DFT results

HSE06@PBE gives a (0001) slab of alpha-quartz SiO2 (P3121, trigonal) (slab thickness = 7.4 Å) an ionisation energy of 9.85 eV. When SiO2 (amorphous) is measured, the ionisation energy is 9.4 eV.

PBE+D3+U gives a 2D sheet of CuSn3O4 (Pmm2, orthorhombic) (3-layer stack) (remark: doubtful) an electron work function of 4.72 eV.

DFT-PBEsol gives B2 RuAl an average volume per atom of 13.2 Å³/atom. In experiments on it, the volume is 13.39 Å³/atom (diffraction).

DFT (LDA) predicts that a V_O (q = 0) center (site 3 of 4) in Mg3ZnSiGeO8 (P3m1, trigonal) (28-atom cell, chemical potentials of the pure elements) (remark: doubtful: it includes the strain energy of another functional's geometry) has a formation energy of 6.64 eV.

DFT-PBEsol predicts that a (11-20) slab of PbCdTe2 (R-3m, rhombohedral) (slab thickness = 4.4 Å) has an ionisation energy of 4.85 eV.

HSE06@PBE gives a (0001) slab of corundum-type Ga2O3 (slab thickness = 4.5 Å) a theoretical electronic band gap of 4.11 eV. As measured, bulk Ga2O3 (α, corundum, R-3c) has a band gap of 5.1 eV.

rev-vdW-DF2 gives a 2D sheet of W2S3Se (Pmn21, orthorhombic) (2-layer stack) (remark: doubtful) an ionisation energy of 4.98 eV.

PBE+D3(BJ) predicts that a (11-20) slab of Li4CdP2 (R-3m, rhombohedral) (slab thickness = 6.6 Å) has an E_vac − E_CBM of 3.27 eV.

DFT-PBEsol gives In2Bi (P-6m2) a DOS near EF (about ±0.2 eV) of 0.463 states/eV per atom and a Fermi velocity averaged over the Fermi surface of 10.09 10⁵ m/s.

PET-OMat-S (machine-learned potential) gives In2PAs (P213, cubic) an average volume per atom of 25.5 Å³/atom.

PET-OMAD-S (machine-learned potential) gives In4P2AsSb (Cm, monoclinic) a compression modulus of 54 GPa.

DFT-r2SCAN predicts that a (010) slab of orthorhombic AgInS2 (slab thickness = 8.2 Å) has an E_vac − E_CBM of 4.45 eV.

DFT-PBEsol gives a La_Nb (q = 0) center (site 1 of 2) in LaYNb2O8 (C2, monoclinic) (24-atom host supercell) an average outward relaxation of the first-neighbor shell around the defect of 0.389 Å and a largest displacement magnitude among host-lattice atoms of 0.566 Å.

DFT-PBEsol gives Al2NP (R3m, rhombohedral) a lattice constant a of 3.445 Å and a unit cell dimension c of 17.43 Å.

LAK gives the (100) surface of PbMgO2 (P4/nmm) (9.6 Å film) an E_vac − E_CBM of 3.60 eV.

DFT-PBE gives GaAl5N4As2 (P3m1, trigonal) a DOS near EF (about ±0.4 eV) of 0.121 states/eV per atom.